Computed values

* rhombohedral diantimony tritelluride [R$\bar{3}$m, No. 166], point defect $\mathrm{Mg_{Sb}}$, 1 in every 14 substituted: r2SCAN+D3(BJ) a-axis lattice constant 4.259 Å, lattice parameter c 31.00 Å, average distance from the dopant site to its 6 nearest neighbors 2.979 Å, change in average atomic volume -1.748 %
* Bi1 S2 Sb3 Te4 [Cm, No. 8], (010) facet, d$_{slab}$ = 4.2 Å: LDA specific surface energy 0.33 J/m^2
* tantalum(IV) selenide [P6$_3$/mmc, No. 194], 2D sheet, number of layers: 5: PBE+D3(BJ) electron work function 5.40 eV; vs measured: TaSe2 (P63/mmc): work function 5.5 eV (film, 4 layers, in-situ ultraviolet photoemission)
* C4 Mo1 Zr3 [C2/m, No. 12]: PBEsol DOS within ~0.4 eV of E$_F$ 0.339 states/eV per atom
* B31 rhodium monogermanide, (001) facet, d$_{slab}$ = 9.7 Å: vdW-DF-cx (remark: doubtful: it includes the strain energy of another functional's geometry) specific surface energy 1.91 J/m^2
* Hf3 Ru2 [P$\bar{3}$, No. 147], point defect $\mathrm{Fe_{Ru}}$ (8-fold site), 1 in every 12 substituted: PBE energy of substitution -0.21 eV
* HfZr3O8 [C2/m]: SevenNet-l3i5+D3(BJ) (machine-learned potential) formation enthalpy -3.40 eV atom⁻¹
* Co1 Ni3 Si6 Ti2 [Amm2, No. 38], neutral point defect $\mathrm{Ni_{Si}}$ (next to 2 Co, 2 Ni, 4 Si and 2 Ti), supercell size: 24 atoms: PBEsol mean outward displacement of first-shell atoms from the defect site -0.024 Å, largest atomic shift in the host crystal 0.193 Å